Computed values

* wurtzite BAs (P63mc), S substituting for As, under -2% of biaxial strain in the (0001) plane, 1 in 18: DFT-PBEsol calculated largest energy gap near the Fermi level 0.956 eV, calculated energy gap between occupied and unoccupied states 0.000 eV; vs experiment: undoped BAs (cubic (zinc blende), F-43m): band gap 1.82 eV (single crystal, 300 K, UV-visible absorption)
* SrPtAs (P63/mmc), (11-20) surface, 10.7 Å film: DFT (LDA) E_vac − E_F 4.0 eV
* Mg3LiAu2 (P-3m1): DFT-PBEsol DOS within ~0.4 eV of E_F 0.285 states/eV per atom, mixing energy relative to MgAu and MgLi in the Pm-3m structure -109.2 meV per atom
* cesium strontium bromide (CsSrBr3) (Pnma), (001) face, 12.1 Å film: DFT-PBEsol average nearest-neighbor distance 3.079 angstrom, distance between the top and bottom atomic planes of the slab 10.90 angstrom, minimum atomic pair distance r_min 2.883 angstrom
* MoRu3 (P63/mmc), (0001) surface, 6.5 Å film: DFT-PBEsol E_vac − E_F 5.0 eV
* Ag4Al (R-3m), indium at the silver position (In_Ag) (next to 9 Ag and 3 Al), 25% In: DFT-PBEsol DOS within ~0.4 eV of E_F 0.293 states/eV per atom
* Sr6In12PbAs11 (P31m): DFT-r2SCAN unit cell dimension a 7.452 angstrom, unit cell dimension c 18.15 angstrom
* Li3Cl2Br (C2/m), S substituting for Br, 1 in 5: optB88-vdW M_tot per cell 1 μ_B, highest spin magnetic moment among all atomic sites 0.691 μ_B
* r-BN (R3m), sheet, 3 layers: rev-vdW-DF2 (remark: doubtful) electron affinity χ 1.6 eV; vs experiment: BN (cubic, F-43m): electron affinity -0.3 eV
* ordered In0.75Ga0.25P (Amm2): DFT-PBE average volume per atom 25 A^3/atom
* hcp Y (P63/mmc), (10-11) surface, 5.4 Å film: WC (remark: doubtful: it includes the strain energy of another functional's geometry) surface energy 1.0 J/m²
* TaMoSSe3 (P3m1), As substituting for S, 1 in 4: rev-vdW-DF2 unit cell dimension a 3.361 angstrom, unit cell dimension c 12.65 angstrom, doped-site bond distance d_avg, averaged over the 3 nearest neighbours 2.557 angstrom, change in cell volume per atom 0.096 %